Simulation summary

With HSE06@PBE, we obtain for CdMg2ZnTe4 [#111] (uniaxial strain ∥ [100]: +2%) a calculated Eg of 2.29 eV. Calculations on SiO2 [#5] with BLYP+D4 yield a V/N of 17.1 Å^3/atom. Experiment gives SiO2 (P3221) a volume of 12.54 Å³/atom (diffraction).